Simulation summary

Fr$_2$RbBiH$_6$ (francium rubidium bismuth hydride) (space group Fm$\bar{3}$m) / DFT-PBEsol / volume 23.6 Å³/atom
W$_5$TaAl$_2$ intermetallic (space group P$\bar{4}$m2) / PET-OMAD-S (machine-learned potential) / volume 15.5 Å³/atom
In$_4$GaP$_3$As$_2$ (space group R3m), under uniaxial strain of +1.5% in the [11$\bar{2}$0] direction / N12 / volume 25.3 Å³/atom
Ti$_3$N$_2$O$_3$ (space group Cmcm) / PBEsol+U / volume 11.7 Å³/atom
Hf$_2$CrIn intermetallic (space group P4/mmm) / OFR2 / volume 18.5 Å³/atom
Ga$_3$B$_2$NAs$_4$ (space group R3m) / HSE03 / volume 16.7 Å³/atom
LaYV$_2$O$_8$ (lanthanum yttrium vanadium oxide) (space group I$\bar{4}$m2), under 12 GPa / MACE-MPA-0 (machine-learned potential) / volume 13.6 Å³/atom
GaAlAsSb (space group P3m1), under 4 GPa / DFT-PBEsol / volume 24.2 Å³/atom
CaF2 (space group Fm-3m), -0.75% uniaxial strain along [110] / DFT-PBEsol / volume 13.2 Å³/atom; vs experiment: unstrained CaF2 (Fm-3m): volume 13.58 Å³/atom (diffraction)
As$_2$S$_3$ (space group Pnma) / HSE06+D3(BJ) / volume 20.4 Å³/atom; vs experiment: As2S3 (P21/c): volume 23.14 Å³/atom (diffraction)
HfSn$_3$O$_8$ (hafnium tin oxide) (space group Pmmm) / DFT-r2SCAN / volume 12.2 Å³/atom
Zr3PtNi2Zn3 (space group P-62m) / DFT-r2SCAN / volume 16.1 Å³/atom
spinel CdIn$_2$O$_4$ (space group Fd$\bar{3}$m), under uniaxial strain of -0.5% in the [001] direction / DFT-PBEsol / volume 13.9 Å³/atom; vs experiment: unstrained CdIn2O4 (Fd-3m): volume 13.75 Å³/atom (diffraction)
RhPdZnAl intermetallic (space group P4mm), under uniaxial strain of -1.5% in the [110] direction / DFT-PBEsol / volume 13.4 Å³/atom
NbAgCu$_4$ intermetallic (space group F$\bar{4}$3m) / DFT-HSE06 / volume 13.6 Å³/atom
CaH2 (space group P42/mnm) / PBEsol+D3 / volume 14.7 Å³/atom; vs experiment: CaH2 (Pnma): volume 12.23 Å³/atom (293 K, diffraction)
SrBi2O6 (space group P-31m), +4.5% biaxial strain in the (10-10) plane / DFT-PBEsol / volume 16.8 Å³/atom; vs experiment: unstrained SrBi2O6 (P-31m): volume 15.77 Å³/atom (diffraction)
Cd2PbSTe2 (space group P3m1) / DFT-r2SCAN / volume 34.8 Å³/atom
Al3GaInP5 (space group R3m) / GFN1-xTB (tight binding) / volume 22.6 Å³/atom
In$_3$Ga$_3$N$_4$Sb$_2$ (space group P3m1) / PET-MAD-S 1.6 (machine-learned potential) / volume 18.7 Å³/atom
Nb$_2$MoO$_8$ (niobium molybdenum oxide) (space group Cmm2) / PET-OMat-S (machine-learned potential) / volume 14.6 Å³/atom
In5NP3As (space group Imm2) / DFT-r2SCAN / volume 23.8 Å³/atom
Hf$_3$C$_2$P (space group P$\bar{3}$m1) / SevenNet-0 (machine-learned potential) / volume 14.3 Å³/atom
Ba$_2$AuCu$_2$ intermetallic (space group R$\bar{3}$m) / DFT-HSE06 / volume 34.4 Å³/atom